crystal  symmetry  case  method  computed band gap [eV]  measured
orthorhombic ordered Sn0.5Ge0.5O2  Pnc2  -  PBE0@PBE  3.9  -
monoclinic ordered Sn0.25Si0.25Ge0.5  Cm  +2% axial strain along [100] at fixed cross-section  LDA  0.0  -
ZrSiO4  P21/c  -  HSE06  4.3  ZrSiO4 (phase not stated): band gap = 6.5 eV
monoclinic GeSi2N4  Pm  -  HSE06@PBE  5.0  -
trigonal ordered In0.5Al0.5P  P3m1  +3% axial strain along [1-100] at fixed cross-section  LDA  0.9  In0.5Al0.5P (alloy, F-43m): smallest direct gap = 2.69 eV (film, 5 K)
monoclinic Ba2LaNbO6  C2/m  -2.4% (010) biaxial strain  HSE03  4.3  -
ZrMoN2  P-6m2  +1.5% biaxial strain in the (0001) plane, other dimensions held  LDA  0.0  -
trigonal ordered Sc0.5Ga0.5N  P3m1  at 5 GPa  revPBE  2.4  -